PBE+D3 predicts that Ti2CS MAX phase has a formation energy of -1.4 eV per atom.
r²SCAN+rVV10, corrected for spin-orbit coupling gives monoclinic HfO2 a formation energy of -3.9 eV per atom. Experiment gives HfO2 (P21/c) a formation enthalpy of -1145 kJ/mol, or -3.955 eV/atom (298 K, Barin thermochemical tables).
DFT-PBE gives jalpaite Ag3CuS2 a formation energy of -0.1 eV per atom.
LAK gives Hg2SO4 in P2/c a formation energy of -1.0 eV per atom. Measurements on it find a formation enthalpy of -1.1002 eV/atom (298 K).
vdW-DF-cx predicts that oldhamite (CaS) has a formation energy of -2.3 eV per atom. In experiments on it, the formation enthalpy is -482 kJ/mol (cubic).
LAK gives Cs2Hg3I8 in Cm, No. 8 a formation energy of -0.7 eV per atom.
HSE06, corrected for spin-orbit coupling gives FeSi-type ReSi a formation energy of -0.3 eV per atom. Experiment gives it a formation enthalpy of -10.2 kcal/mol (cubic).
revTPSS gives CeIn3 in Pm-3m, No. 221 a formation energy of -0.5 eV per atom. Measurements on it find a formation enthalpy of -47.88 kcal/mol (AuCu3 type, 298 K, DTA).
MACE-MPA-0 (a learned potential that was trained on PBE), at its own relaxed structure and not DFT's predicts that MoPt in Pmma, No. 51 has a formation energy of -0.3 eV per atom.
HSEsol predicts that Cs2SnP2Se6 in P21/c has a formation energy of -0.7 eV per atom.
r²SCAN+rVV10 gives BaCuTeF in P4/nmm, No. 129 a formation energy of -2.2 eV per atom.
HSEsol gives β-MgMoO4 in C2/m a formation energy of -2.3 eV per atom. When it is measured, the formation enthalpy is -329.9 kcal/mol (298 K).
PBE0 predicts that Sr4V2O4(Se2O5)(SeO3)4 in Fdd2, No. 43 has a formation energy of -1.8 eV per atom.
B3LYP gives rocksalt PbSe a formation energy of -0.7 eV per atom. Experimentally, it has a formation enthalpy of -98.5 kJ/mol, or -0.51044 eV/atom (298.15 K).
RPBE gives TiOCl in Pmmn, No. 59 (remark: it relaxed far from the starting structure) a formation energy of -2.2 eV per atom. When it is measured, the formation enthalpy is -761.5 kJ/mol, or -2.631 eV/atom (FeOCl type, 298 K).
optB86b-vdW predicts that MnIrSn in F-43m has a formation energy of -0.1 eV per atom.
DFT-PBEsol predicts that alpha-Li2IrO3 has a formation energy of -1.4 eV per atom.
revPBE predicts that orthorhombic Ag8SnSe6 (remark: it relaxed far from the starting structure) has a formation energy of -0.1 eV per atom. As measured, it has a formation enthalpy of -0.2214 eV/atom (298 K, EMF).
DFT (r2SCAN) predicts that LuCd4O(BO3)3 in Cm, No. 8 has a formation energy of -2.2 eV per atom.
DFT-PBE predicts that pyrophanite (MnTiO3) in R-3, No. 148 has a formation energy of -2.4 eV per atom. In the lab, it shows a formation enthalpy of -1359 kJ/mol, or -2.817 eV/atom (298 K, Kubaschewski's thermochemical tables).
optB86b-vdW gives HgF in I4/mmm a formation energy of -1.2 eV per atom. Experiment gives it a formation enthalpy of -485 kJ/mol for Hg2F2 (298 K).
hybrid DFT (HSE06) gives YB6 in Pm-3m, No. 221 a formation energy of -0.4 eV per atom.
BEEF-vdW predicts that K2PdSe10 in Pbam has a formation energy of -0.4 eV per atom.
revTPSS predicts that Na2Ti6O13 in C2/m, No. 12 has a formation energy of -2.9 eV per atom. In the lab, it shows a formation enthalpy of -6320 kJ/mol (powder, 298.15 K, hydrofluoric acid solution calorimetry).
PBE0 gives Heusler Pd2ZrSn a formation energy of -0.9 eV per atom.
DFT (r2SCAN) predicts that cubic SiP2O7 in Pa-3, No. 205 has a formation energy of -2.5 eV per atom.
B3LYP gives CeCu2Si2 in I4/mmm, No. 139 a formation energy of -0.5 eV per atom.
rev-vdW-DF2 predicts that Magnéli phase Ti4O7 has a formation energy of -3.2 eV per atom. Measurements on it find a formation enthalpy of -3389.6 kJ/mol (298 K).
vdW-DF3-opt2 gives Sc2Al in P63/mmc a formation energy of -0.4 eV per atom.
BLYP predicts that perovskite CaSnO3 has a formation energy of -2.2 eV per atom.
HSE06+D3 gives orthorhombic SiSe2 in Ibam a formation energy of -0.5 eV per atom. Experimentally, it has a formation enthalpy of -180 kJ/mol (298 K, thermochemical tables).
rVV10 predicts that KGaSnSe4 in I222 has a formation energy of -0.7 eV per atom.